{"formula": "NiYGe₃", "sg": "Cmmm", "lab value": "Debye temperature = 236 K (from the heat capacity, on a single crystal)", "xc": "r2SCAN+D4", "longitudinal wave velocity vl [km s⁻¹]": 5.44, "S-wave velocity VS [km s⁻¹]": 3.20, "Debye temp. [K]": 403}